Calculated properties

## InAl5P2As4 in Pmm2, orthorhombic, +2.4% biaxial strain in the (010) plane
PBEsol results
calculated band gap: 1.05 eV

## cubic perovskite BaZrO3, +0.8% uniaxial strain along [111]
GW (G0W0@PBE) results
calculated band gap: 4.62 eV
measured: unstrained BaZrO3 (Pm-3m): band gap 5.02 eV (powder, diffuse reflectance)

## ordered GaTe0.75Se0.25 in P-3m1, trigonal, P-3m1 order with 0% unlike pairs
r2SCAN+D3(BJ) results
calculated band gap: 0.75 eV

## Li5In4 in P-3m1
r2SCAN results
calculated band gap: 0.00 eV

## La2O2Se in P-3m1, trigonal
LDA results
calculated band gap: 2.27 eV

## AlB2N3 in Cmc21, at 16 GPa
GLLB-SC results
calculated band gap: 6.91 eV

## Ruddlesden-Popper Ba2SnO4 in I4/mmm, tetragonal, +1.5% biaxial strain in the (001) plane
PBEsol results
calculated band gap: 2.56 eV

## Si2N2O in Cmc21, orthorhombic
MS2 results
calculated band gap: 5.43 eV

## Na2CrFeF6 in C2/m, monoclinic, -3% biaxial strain in the (001) plane, other dimensions held
PBE results
calculated band gap: 0.00 eV

## TaWC2 in P-3m1, trigonal
PBE results
calculated band gap: 0.00 eV

## Ag3PS3 in R3c, rhombohedral, on the lattice of Ag3AsS3
MS2 results
calculated band gap: 1.62 eV

## PdNiGeSi in Pmc21, orthorhombic, -1.2% uniaxial strain along [100]
LDA results
calculated band gap: 0.00 eV

## zinc-blende FeN, +2.4% biaxial strain in the (001) plane
PBE results
calculated band gap: 0.00 eV

## ordered Al0.5Ga0.5As in Cm, monoclinic
r2SCAN+D3(BJ) results
calculated band gap: 1.20 eV

## ordered Sn0.5Ge1.5SiN4 in Pm, monoclinic, +1% biaxial strain in the (010) plane
HSE06@PBE results
calculated band gap: 3.12 eV

## CdCu3O4 in Pm, +3.6% biaxial strain in the (001) plane, other dimensions held
PBEsol results
calculated band gap: 0.00 eV